Pd (space group Fm-3m), -1.5% biaxial strain in the (111) plane | MEAM (force field) | mean atomic volume 14.5 Å³/atom [experiment: unstrained Pd (Fm-3m): volume = 14.75 Å³/atom (diffraction)]
SiSn (space group P6<sub>3</sub>mc), biaxially strained by +1% in the (0001) plane | DFT-PBEsol | mean atomic volume 27.3 Å³/atom
Se<sub>3</sub>Te<sub>3</sub>TiZr<sub>2</sub> (space group P3m1) | rev-vdW-DF2 | mean atomic volume 26.3 Å³/atom
BrI<sub>2</sub>K<sub>3</sub> (space group Imm2) | DFT (r2SCAN) | mean atomic volume 57.9 Å³/atom
Pd-Co compound Pd<sub>3</sub>Co<sub>5</sub> (space group Pmm2) | DFT-PBEsol | mean atomic volume 12.1 Å³/atom
zirconium molybdenum germanide (Zr<sub>4</sub>Mo<sub>7</sub>Ge<sub>6</sub>) (space group Im-3m) | DFT-PBEsol | mean atomic volume 16.8 Å³/atom
potassium thallium gold iodide (KTlAu<sub>2</sub>I<sub>4</sub>) (space group I222) | DFT (r2SCAN) | mean atomic volume 39.5 Å³/atom
AlB<sub>5</sub>N<sub>4</sub>P<sub>2</sub> (space group R3), biaxially strained by -0.5% in the (0001) plane | hybrid DFT (HSE06) | mean atomic volume 8.8 Å³/atom
CdPb<sub>5</sub>Se<sub>3</sub>Te<sub>3</sub> (space group P3m1), biaxially strained by -1.5% in the (11-20) plane | DFT-PBEsol | mean atomic volume 29.1 Å³/atom
orthorhombic barium disilicide (space group Pnma) | PET-OMat-S (machine-learned potential) | mean atomic volume 29.7 Å³/atom [experiment: volume = 29.03 Å³/atom (diffraction)]
BiNiRhSbSr (space group P4/nmm) | MACE-MPA-0 (machine-learned potential) | mean atomic volume 22.7 Å³/atom
nickel tin antimonide (Ni<sub>2</sub>SnSb) (space group P-6m2), biaxially strained by +0.75% in the (11-20) plane | PET-OMat-S (machine-learned potential) | mean atomic volume 17.5 Å³/atom